Compound  Space group  Case  experiment  Method  Remark  Result
Zr6BI12  R-3  -  a = 14.534, c = 9.986 Å (diffraction)  r²SCAN  -  lattice constant a 14.84 Å; lattice constant c 10.25 Å
CaTiO3  Imma  N substituting for O (4-fold site), 1 in 24  -  r²SCAN  -  lattice constant a 5.444 Å; lattice constant b 7.602 Å; lattice constant c 5.446 Å; mean distance from the doped site to its 2 nearest neighbours 1.984 Å; change in volume per atom 0.688 %
Sb3Se4  R-3m  S substituting for Se (3-fold site), 1 in 16  -  HSE03  -  density of states within about 0.4 eV of the Fermi level 0.363 states/eV per atom
BiNbO4  P-1  Si substituting for O (site 6 of 8), 1 in 16  -  PBEsol  -  substitution energy 6.55 eV
tetragonal K2TiFeO6  P4mm, No. 99  -  -  PBEsol  -  density of states within about 0.4 eV of the Fermi level 0.291 states/eV per atom; spin polarisation near the Fermi level 19.39 %; largest spin moment on one atom 1.909 μB
tetragonal Sr2PdNi3Sn4  P-4m2, No. 115  neutral vacancy on the Sn sublattice (VSn) (site 2 of 3), 30-site supercell  -  optB88-vdW  -  density of states within about 0.4 eV of the Fermi level 0.696 states/eV per atom
(100)-oriented tetragonal K3InBr4 surface  I4/mmm, No. 139  film 9.8 angstroms in thickness  -  HSE03  doubtful: it includes the strain energy of another functional's geometry  surface energy 0.10 J/m2
rhombohedral Pd2AgSn4  R-3m, No. 166  -  -  r²SCAN+SOC  -  density of states within about 0.4 eV of the Fermi level 0.365 states/eV per atom
InAlAsSb  Pmn21  (110) surface, 15.0 Å film  -  PET-OMAD-S (machine-learned potential)  -  surface energy 0.49 J/m2
stannite copper cobalt tin selenide  -  substitutional Ge on the Sn site (GeSn), 1/4 substitution  -  LDA  doubtful  net spin moment of the cell 0.308 μB; largest spin moment on one atom 1.486 μB
Ga2S2Te  I41md  Bi substituting for Te, 1 in 8  -  LDA  -  net spin moment of the cell 1 μB; largest spin moment on one atom 0.861 μB
Ba2FeWO6  Fm-3m  Ni substituting for Fe, 1 in 4  -  r²SCAN  -  density of states within about 0.4 eV of the Fermi level 0.201 states/eV per atom; spin polarisation near the Fermi level -99.87 %; net spin moment of the cell 14 μB; largest spin moment on one atom 3.804 μB
Sr2AuBi  P4/mmm  neutral Au interstitial, 32-atom cell, from the pure elements  -  PET-OMat-S (machine-learned potential)  doubtful  formation energy -0.31 eV
Ta2Si  I4/mcm  Hf substituting for Ta, 1 in 16  -  MS-PBEl  doubtful: it includes the strain energy of another functional's geometry  substitution energy -0.24 eV
BaCeN2  P63/mmc  (11-20) surface, 3.6 Å film  -  PBEsol  doubtful: this method may have relaxed the cell to another structure than the given one  ionization potential 1.51 eV
GaAl3N4  P-4m2  neutral Al vacancy (site 2 of 2), 32-atom cell  Al0.75Ga0.25N (alloy, wurtzite, P63mc): band gap 5.25 eV (film, 300 K, deep-UV photoluminescence)  PBEsol+SOC  -  calculated widest gap near the Fermi level 1.948 eV; calculated gap between filled and empty levels 0.000 eV